Simulation summary

barium nickel tantalate (space group No. 164) was studied in DFT-HSE06, where its calculated band-gap energy equals 5.0 eV.
ScV₃O₉ (space group No. 15) was studied in DFT-HSE06, where its calculated band-gap energy equals 4.2 eV.
Within DFT-r2SCAN, Te (space group P-3m1) is found to have a calculated band-gap energy of 0.3 eV. Measurements on Te (P3121) find a band gap of 0.34 eV (300 K).
Within DFT-r2SCAN, TiFeGe (space group No. 46) (spin-unpolarized) is found to have a calculated band-gap energy of 0.0 eV.
Within DFT-HSE06, Ge₂Te₃ (space group No. 12) is found to have a calculated band-gap energy of 1.2 eV.
RbHo2Cu3S5 (space group Cmcm) was studied in r²SCAN+rVV10 (remark: 4f levels left out), where its calculated band-gap energy equals 1.6 eV.
Within DFT-HSE06, magnesium fluoride (space group No. 205) is found to have a calculated band-gap energy of 9.4 eV. As measured, MgF2 (P42/mnm) has a band gap of 12.0 eV.
Within DFT-HSE06, Tl₂BaO₂ (space group No. 166) is found to have a calculated band-gap energy of 2.4 eV.
Within DFT-r2SCAN, MgGaO(PO₄) (space group No. 15) is found to have a calculated band-gap energy of 5.1 eV.
Within DFT-HSE06, Ba₃MoN₄ (space group No. 61) is found to have a calculated band-gap energy of 2.8 eV.
Mg7Al22O40 (space group Cm) was studied in DFT-HSE06, where its calculated band-gap energy equals 4.7 eV.
CdZnTe2 (space group I-42d) was studied in r²SCAN+rVV10, where its calculated band-gap energy equals 1.4 eV.
chalcopyrite copper aluminum sulfide (space group No. 122) was studied in DFT-HSE06, where its calculated band-gap energy equals 3.2 eV. In experiments on it, the band gap is 3.5 eV (optical absorption and thermoreflectance).
MgTeO₄ (space group No. 13) was studied in DFT-HSE06, where its calculated band-gap energy equals 3.6 eV.
Within DFT-HSE06, barium trimolybdate (space group No. 14) is found to have a calculated band-gap energy of 3.8 eV.
Sr₃MnTiO₇ (space group No. 107) was studied in DFT-HSE06, where its calculated band-gap energy equals 2.0 eV.
Y12Ni6Pb (space group Im-3) was studied in DFT-r2SCAN, where its calculated band-gap energy equals 0.0 eV.
Within GW (G₀W₀@HSE06), ZnInAsSe (space group No. 160) is found to have a calculated band-gap energy of 1.4 eV.
YbPdIn (space group No. 189) was studied in DFT-r2SCAN, where its calculated band-gap energy equals 0.0 eV.
Within r²SCAN+U, PbCuF₆ (space group No. 2) is found to have a calculated band-gap energy of 2.0 eV.
Within DFT-HSE06, Os₂Ge₃ (space group No. 116) is found to have a calculated band-gap energy of 1.4 eV.
Within r²SCAN+rVV10, ordered Mg₀.₂₅Cd₀.₅Zn₀.₂₅Te (space group No. 82) is found to have a calculated band-gap energy of 1.8 eV.
Tb₃Te₄ (space group No. 55) was studied in DFT-r2SCAN (remark: 4f levels left out), where its calculated band-gap energy equals 0.0 eV.
Within GW (G₀W₀@HSE06), K₂Pb₂O₃ (space group No. 199) is found to have a calculated band-gap energy of 3.1 eV.
Within DFT-HSE06, thortveitite-type YDS is found to have a calculated band-gap energy of 6.6 eV.
Within DFT-HSE06, Ba2Mg(BO3)2 (space group R-3m) is found to have a calculated band-gap energy of 6.6 eV.
Ba8Sb4H2O (space group I4/mmm) was studied in DFT-HSE06, where its calculated band-gap energy equals 1.2 eV.
Ba₆N₃H₂Br (space group No. 164) was studied in DFT-r2SCAN, where its calculated band-gap energy equals 1.4 eV.
Ca₆N₃HBr₂ (space group No. 164) was studied in DFT-HSE06, where its calculated band-gap energy equals 3.3 eV.
Within DFT-r2SCAN, LiPtZn₃ (space group No. 63) is found to have a calculated band-gap energy of 0.0 eV.
CrHfF₆ (space group No. 139) was studied in r²SCAN+U, where its calculated band-gap energy equals 1.8 eV.
K2CoPt2S4 (space group Fmmm) was studied in DFT-HSE06, where its calculated band-gap energy equals 2.0 eV.